Computed values

| crystal | space group | case | functional | computed Eg (direct) [eV] | observed |
|---|---|---|---|---|---|
| wurtzite aluminum antimonide(10-10) surface | P6₃mc | film thickness 15.0 Å | PBE0@PBE | 2.351 | bulk AlSb (F-43m): smallest direct gap 2.3 eV (300 K) |
| antimony sulfide | C2/m | 2D sheet, N = 2 layers | HSE06@PBE | 1.698 | bulk Sb2S3 (Pnma): smallest direct gap 1.72 eV (single crystal, direct, optical absorption) |
| cerussite (PbCO3) | Pnma | (010) surface, 10.5 Å film | SCAN | 3.791 | bulk PbCO3 (Pnma): band gap 4.4 eV |
| wurtzite CdSe | P63mc | (11-20) surface, 6.4 Å film | HSE06@PBE | 2.522 | bulk CdSe (hexagonal, P63mc): band gap 1.7 eV |
| ordered WSe₁.₅S₀.₅ | Cm | - | hybrid DFT (HSE06) | 1.872 | - |
| ordered Mg₀.₅Cd₀.₅S₀.₅Se₀.₅(11-20) surface | P3m1 | film thickness 8.3 Å | PBE+D3(BJ) | 2.451 | - |
| chalcopyrite AgGaS2 | I-42d | (110) surface, 4.1 Å film | vdW-DF | 2.808 | bulk AgGaS2 (I-42d): band gap 2.62 eV (298 K) |
| stishovite (silica) | - | - | HSE06@PBE | 7.514 | optical gap 8.75 eV (single crystal, 290 K, optical absorption threshold) |
| 1T-tin diselenide | P-3m1 | 2D sheet, N = 4 layers | HSE06@PBE | 1.449 | bulk SnSe2 (CdI2 type, P-3m1): smallest direct gap 1.97 eV (single crystal, 77 K, allowed direct transitions, optical absorption edge) |
| SnGe₂Se₃(11-20) surface | P3m1 | film thickness 4.0 Å | DFT-PBE | 1.303 | - |
| ordered Mg₀.₅Zn₀.₅O(11-20) surface | R-3m | film thickness 6.0 Å | HSE06@PBE | 2.797 | Mg0.5Zn0.5O (alloy, P63mc): band gap 4.5 eV (film) |
| Ca2NH | P-3m1 | - | HSE06@PBE | 3.023 | - |